Computed values

[DFT-PBEsol] Ca2TiMnO6 [P4/mmm] (remark: not the ground state): average volume per atom = 10.8 Å3/atom
[mBJ] tetragonal strontium tin oxide [I4/mcm]: computed band gap = 3.12 eV [measured: SrSnO3 (Pnma): optical gap = 3.88 eV (298 K, direct allowed transition, undoped, UV-visible absorption)]
[DFT (LDA)] ordered Hf0.5Ti0.5NbO4 [Cmm2], ε_biax = +4.5% in the (010) plane, all other strains zero: computed band gap = 0.00 eV
[GW (G₀W₀@PBEsol)] GeO8Si2Ti [P-1]: computed Eg (direct) = 3.936 eV
[mBJ] Al2LaO12Sc5 [Cm]: computed band gap = 4.97 eV
[DFT-PBEsol] cubic perovskite lanthanum aluminum oxide, -3% axial strain in the [001] direction: average volume per atom = 10.5 Å3/atom [measured: unstrained LaAlO3 (Pm-3m): volume = 11.08 Å³/atom (diffraction)]
[PET-OMAD-S (machine-learned potential)] C2MoTa2V [P3m1]: average volume per atom = 12.5 Å3/atom
[PET-MAD-S 1.6+D3(BJ) (machine-learned potential)] AlBNAs [P-6m2] (remark: doubtful: it relaxed to a cell whose proportions differ from the given one's by over 8%): formation enthalpy = -0.35 eV atom⁻¹
[PBEsol+U] AsCrILi [P3m1]: magnetization M = 0.75 Bohr magnetons per atom
[LAK] gamma′-Fe3NPd: DOS within ~0.2 eV of EF = 0.560 states/eV per atom, spin polarization near the Fermi level = -87.70 %, maximum local spin moment = 3.017 μB
[MS2] TiVC2 [R-3m]: DOS within ~0.2 eV of EF = 0.408 states/eV per atom, mean Fermi velocity ⟨vF⟩ = 4.253 10⁵ m/s
[DFT-PBE] AlTaO4 (aluminium tantalate) [P-4m2] (remark: doubtful): electron band mass = 0.83 m_0
[DFT (LDA)] Ca2Pb (dicalcium plumbide) [Fm-3m]: computed band gap = 0.63 eV [measured: Ca2Pb (PbCl2 type, Pnma): band gap = 0.46 eV]
[rigid-ion Morse (force field)] ordered Mg0.2Zn0.8O [I-4m2], (100)-plane biaxial strain: -4.5%: strain energy = 28.80 meV atom⁻¹, average in-plane normal stress (+ tensile, − compressive) = -8.132 GPa
[optB86b-vdW] ordered Sr0.5Ca0.5HfO3 [I-42m]: hole effective mass (harmonic mean over directions) = 1.029 m_0
[DFT-PBE] Cu3Ni3Sn2 [Pm], -1% axial strain in the [100] direction: cell parameter a = 4.513 angstrom, b-axis length = 4.352 angstrom, c lattice constant = 5.564 angstrom, ρ = 9.181 g/cm³, average distance from each atom to its closest neighbor = 2.578 angstrom, shortest Cu–neighbor distance in the first coordination shell = 2.545 angstrom
[DFT-PBEsol] Nd2PdO4 [I4/mmm]: ρ = 8.198 g/cm³, average distance from each atom to its closest neighbor = 2.174 angstrom, cell parameter a = 3.977 angstrom, c lattice constant = 11.75 angstrom, average distance from the Pd site to its 4 nearest neighbors = 1.989 angstrom [measured: density = 7.654 g/cm³ (X-ray density, X-ray powder diffraction), a = 4.002, c = 12.44 Å (X-ray powder diffraction)]
[DFT-PBE] layered perovskite Sr2MoO4 [I4/mmm], at 8 GPa: DOS within ~0.2 eV of EF = 0.346 states/eV per atom
[SevenNet-0 (machine-learned potential)] AgEuHfO6W [F-43m] (remark: without LO-TO splitting): maximum zone-center phonon frequency (no LO-TO splitting) = 800 cm^-1
[SevenNet-0 (machine-learned potential)] MoSeTe, 2D form: formation enthalpy = -0.52 eV atom⁻¹
[DFT-PBEsol] ordered Ga0.5Al0.5As [R3m], (0001)-plane biaxial strain: -1.6%: average volume per atom = 22.3 Å3/atom
[GLLB-SC] In2AlP3 [P3m1], -0.8% uniaxial strain along [0001]: electron band mass = 0.13 m_0
[DFT-r2SCAN] CaF2-type cobalt disilicide, +1% axial strain in the [111] direction: DOS within ~0.2 eV of EF = 0.321 states/eV per atom, mean Fermi velocity ⟨vF⟩ = 7.883 10⁵ m/s, strain energy = 1.020 meV atom⁻¹, axial stress under uniaxial loading (tensile positive) = 2.534 GPa
[PET-OMat-S (machine-learned potential)] HfMoCSi [R3m] (remark: without LO-TO splitting): maximum zone-center phonon frequency (no LO-TO splitting) = 626 cm^-1